First-principles data

[r²SCAN] La4Au3Zn in Pmm2: Debye temperature Θ_D from the average sound velocity = 140.7 K
[GGA-PBEsol] MgLi2SiS4 in I-42m: Debye temperature Θ_D from the average sound velocity = 371.7 K
[GGA-PBEsol] ZrPd₃Ge₂Si₂ in #6: Debye temperature Θ_D from the average sound velocity = 266.0 K
[HSE] D022 TiAl₃ in #139: Debye temperature Θ_D from the average sound velocity = 693.8 K [experiment: Debye temperature = 681 K (single crystal, 295 K, from elastic constants, ultrasonic velocities)]
[GGA-PBEsol] AgCl in #160: Debye temperature Θ_D from the average sound velocity = 80.13 K [experiment: AgCl (Fm-3m): Debye temperature = 183 K]
[SevenNet-0 (machine-learned potential)] ordered Sn₀.₃Ge₀.₄Si₀.₃ in #44: Debye temperature Θ_D from the average sound velocity = 204.7 K
[GGA-PBEsol] MgBeGe₂P₄ in #82: Debye temperature Θ_D from the average sound velocity = 447.8 K
[GGA-PBEsol] MoCu₂Al in #123: Debye temperature Θ_D from the average sound velocity = 455.9 K
[GGA-PBEsol] Cr₂AlC in #160: Debye temperature Θ_D from the average sound velocity = 759.4 K [experiment: Cr2AlC (P63/mmc): Debye temperature = 644 K (polycrystal, from elastic constants, ultrasonic speeds of sound)]
[r²SCAN] SrCoAl₂ in #11: Debye temperature Θ_D from the average sound velocity = 376.1 K
[r²SCAN] Ta₅WRu₆ in #71: Debye temperature Θ_D from the average sound velocity = 368.0 K
[GGA-PBEsol] YAu₄Ga in #65, cell parameters taken from YCu₄Ga: Debye temperature Θ_D from the average sound velocity = 344.0 K
[HSEsol] TiNi₂Zn in #123: Debye temperature Θ_D from the average sound velocity = 359.9 K
[r²SCAN] CaC₂-II in #15: Debye temperature Θ_D from the average sound velocity = 382.0 K
[GGA-PBEsol] InSH in #187, cell parameters taken from ScSH: Debye temperature Θ_D from the average sound velocity = 250.3 K
[SG4] γ-TiAl in P4/mmm: Debye temperature Θ_D from the average sound velocity = 560.4 K
[r²SCAN] Sc₄GaSeS₂ in #10: Debye temperature Θ_D from the average sound velocity = 436.8 K
[GGA-PBEsol] NiCu₂Al₄ in #65: Debye temperature Θ_D from the average sound velocity = 543.7 K
[PET-OMat-S (machine-learned potential)] AuSn₂Bi in #123: Debye temperature Θ_D from the average sound velocity = 119.3 K
[GGA-PBEsol] Mg2InVO6 in R3: Debye temperature Θ_D from the average sound velocity = 563.6 K
[HSE] NaLiV₂S₄ in #164, cell parameters taken from NaLiTa₂S₄: Debye temperature Θ_D from the average sound velocity = 480.2 K
[GGA-PBEsol] Ti₄IrZn₃ in #47: Debye temperature Θ_D from the average sound velocity = 304.7 K
[HSE] SnSiO4 in Cmmm: Debye temperature Θ_D from the average sound velocity = 760.0 K
[MACE-MPA-0 (machine-learned potential)] InAl₂BAs₄ in #8: Debye temperature Θ_D from the average sound velocity = 298.6 K